DFT results

At the PBEsol level, Pt₈PdNi₇ (space group Fmmm) (two dopants in close proximity) shows a DOS within ~0.4 eV of EF of 1.494 states/eV per atom, a DOS spin polarization near EF of -32.62 %, a net spin magnetic moment per cell of 15.05 Bohr magnetons, a highest spin magnetic moment among all atomic sites of 0.753 Bohr magnetons and a pair association energy (negative favors association) of -0.099 eV.
At the r2SCAN level, a (110) slab of CuPdSr₂As₄ (space group Amm2) (7.9 Å thick) shows a mean distance to the closest neighbouring atom of 2.593 Å, a slab thickness d between the centres of the outermost atoms of 6.662 Å and a shortest interatomic distance d_min of 2.283 Å.
According to AM05, a (110) slab of RhYSb (space group F-43m) (11.4 Å thick) (remark: doubtful: it includes the strain energy of another functional's geometry) has an E_surf of 1.19 J/m^2.
At the PBEsol level, indium incorporated on the gold sublattice (next to 4 Au and 8 Pd) in Au₃Pd₄Ti (space group C2/m) (sublattice concentration 1/12) shows an energy of substitution of -1.17 eV.
At the SG4 level, a (110) thin film of Zn₅Cu₄Pd (approximately 8 Å thick) shows a calculated band gap of 0.00 eV.
At the HSE06 level, TaNiGa (space group P-62m) (remark: doubtful: it includes the strain energy of another functional's geometry) shows an E_f of -0.37 eV/atom.
According to MS-B86bl, a (101) slab of Sn₃Y₅ (space group I4/mcm) (13.5 Å thick) (remark: doubtful: it includes the strain energy of another functional's geometry) has an E_surf of 0.95 J/m^2.
At the HISS level, the (001) surface of Ni2Cu (space group I41/amd) (20.9 Å film) (remark: doubtful) shows a WF of 4.08 eV.
According to r2SCAN, the (110) surface of Hf2ZrNi (space group P4/mmm) (8.9 Å film) has a WF of 3.77 eV.
According to HSE12, a (010) slab of MgBaF₄ (space group Cmc2₁) (14.6 Å thick) has a calculated minimum direct band gap of 9.111 eV. Experimentally, bulk MgBaF4 (Cmc21) has an optical gap of 9.5 eV (absorption onset from transmission and excitation spectra).
At the HISS level, the (10-11) surface of Mn3Ga4 (space group R-3m) (7.1 Å film) shows a WF of 4.05 eV.
According to vdW-DF-cx, AlTi₅Sb₂ (space group I4/mcm) has a DOS within ~0.4 eV of EF of 0.949 states/eV per atom.
At the r2SCAN level, CoIr₂Ru (space group P4/mmm) (remark: doubtful) shows a volume of 13.3 Å3/atom.
At the SevenNet-l3i5 (machine-learned potential) level, the (11-20) surface of TiVC2 (space group P63/mmc) (4.5 Å film) shows an E_surf of 2.72 J/m^2.
According to PET-MAD-S 1.6 (machine-learned potential), a (100) slab of TiWSiGe₃ (space group C2) (6.3 Å thick) has an E_surf of 1.58 J/m^2.
According to HISS, V₂InYO₈ (space group I-4m2) has a calculated band gap of 5.05 eV.